optB86b-vdW run on PuIn2 in Cmmm, +2.25% biaxial (100) strain at constant perpendicular cell length (remark: not the ground state) finished: average DOS within approximately ±0.4 eV of the Fermi level = 2.535 states/eV per atom, max. atomic spin moment ms = 5.249 μ_B
r2SCAN+rVV10 run on In2O3 in Cmc2_1, +3% (001) biaxial strain finished: theoretical Eg^dir = 1.570 eV; vs experiment: unstrained In2O3 (Ia-3): band gap = 2.6 eV
GGA-PBEsol run on MgYPd4SnPb in C2/m finished: theoretical band-gap energy = 0.00 eV
r²SCAN run on Pb2MgZnSe4 in Pm finished: theoretical band-gap energy = 1.62 eV
HSE run on W2B in I4/mcm finished: average DOS within approximately ±0.2 eV of the Fermi level = 0.424 states/eV per atom
GW (G₀W₀@HSE06) run on BaPb2O3 in C2/c, under an applied pressure of 2 GPa finished: theoretical band-gap energy = 2.81 eV
r²SCAN run on Fe4Pt3Pd in C2/m finished: theoretical band-gap energy = 0.00 eV
DFT-LDA run on TiCo2NiSi5 in P3m1, ε_[11-20] = +1.6%, uniaxial finished: average DOS within approximately ±0.2 eV of the Fermi level = 0.408 states/eV per atom, energy difference ΔE with respect to the unstrained lattice = 2.085 meV atom⁻¹, uniaxial stress (tension positive) = 3.438 GPa
EAM (force field) run on PdCo2Pt5Ni2 in P2/m finished: volume per atom = 13.2 Å3/atom
HSE run on MoRuCoSi3 in Pmm2 (remark: doubtful: it includes the strain energy of another functional's geometry) finished: formation energy from the elements = -0.26 eV per atom
AM05 run on MgLa3Ru in Pm-3m, -0.5% biaxial strain in the (001) plane finished: volume per atom = 32.8 Å3/atom
GGA-PBEsol run on Ce2S2Te in I4/mmm finished: unit-cell edge length a = 4.421 angstrom, c = 13.54 angstrom, D_calc = 5.921 g/cc, average nearest-neighbor distance ⟨dNN⟩ = 2.890 angstrom
GGA-PBEsol run on Y2Cu3RhB4C2 in C222 finished: formation energy from the elements = -0.40 eV per atom
r²SCAN run on SrCaGe4O10 in P1 finished: volume per atom = 11.8 Å3/atom
r²SCAN run on ZrSiC2 in P3m1, -1.5% (0001) biaxial strain finished: conduction-band effective mass = 0.32 m_0
HISS run on Ga5B3N7Sb in P3m1 finished: average DOS within approximately ±0.4 eV of the Fermi level = 0.052 states/eV per atom
rVV10 run on C5FeS5 in C2/c finished: formation energy from the elements = 0.51 eV per atom
r2SCAN+rVV10 run on Ga2Se3 in Pnma finished: E_onset (α = 10 μm⁻¹) = 2.783 eV, 589 nm reflectivity = 25.56 %, RI at 589 nm = 3.043, extinction coefficient at 589 nm = 0.061, RI at 193 nm = 2.188, extinction coefficient at 193 nm = 2.209; vs experiment: Ga2Se3 (F-43m): refractive index = 2.7 (Wemple-DiDomenico fit to the index from reflectance below the gap)
HSE run on AlGa3Si4O14 in P1 finished: theoretical Eg^dir = 6.139 eV
PET-OMat-S (machine-learned potential) run on NbIrGa5 in P4/mmm finished: C44 = 49.65 GPa, ν (Hill average) = 0.349, longitudinal wave velocity of the polycrystalline aggregate = 4.391 km/s, shear sound speed (polycrystalline) = 2.117 km/s, ΘD (elastic) = 276.0 K
MACE-MPA-0 (machine-learned potential) run on Cd2Be3O5 in I-4m2 (remark: without LO-TO splitting) finished: top zone-centre optical mode = 764 1/cm
TM run on Ag2CdSiSe2Te2 in Pc (remark: doubtful: it includes the strain energy of another functional's geometry) finished: energy difference ΔE with respect to the Fmm2 ordered configuration = -7.992 meV atom⁻¹
r²SCAN run on LaRu2FeO6 in R3, +2.4% (0001) biaxial strain finished: unit-cell edge length a = 5.543 angstrom, c = 13.28 angstrom, D_calc = 6.952 g/cc, average nearest-neighbor distance ⟨dNN⟩ = 2.068 angstrom, shortest Fe–X distance (X in the first shell) = 2.086 angstrom, longest Fe–neighbour distance in the first coordination sphere = 2.162 angstrom
optB88-vdW run on PdAgZnGa in F-43m finished: formation energy from the elements = -0.24 eV per atom